Computed values

Task: estimate the r²SCAN result for inverse spinel magnesium ferrite (P4122).
Answer: bulk modulus B_0 183 GPa
When MgFe2O4 (spinel, Fd-3m) is measured, the bulk modulus is 170.5 GPa (300 K, powder XRD equation of state).

Q: What does r²SCAN give for B27 YCu?
A: The bulk modulus B_0 is 72 GPa.
As measured, YCu (Pm-3m) has a bulk modulus of 70.1 GPa (single crystal, from measured single-crystal elastic constants).

Q: What does r²SCAN+rVV10 give for MgAs2 (I4122)?
A: The bulk modulus B_0 is 44 GPa.

Q: What does r²SCAN give for sodium metaphosphate (P21/c)?
A: The bulk modulus B_0 is 43 GPa.

Task: estimate the LDA result for In2Bi (P63/mmc).
Answer: bulk modulus B_0 48 GPa

Q: What does r²SCAN+rVV10 give for MgZr5N6 (P-3m1)?
A: The bulk modulus B_0 is 237 GPa.

Q: What does r²SCAN give for L10 NiCu (P4/mmm)?
A: The bulk modulus B_0 is 193 GPa.

Task: estimate the r²SCAN result for LiIrF6 (R-3).
Answer: bulk modulus B_0 21 GPa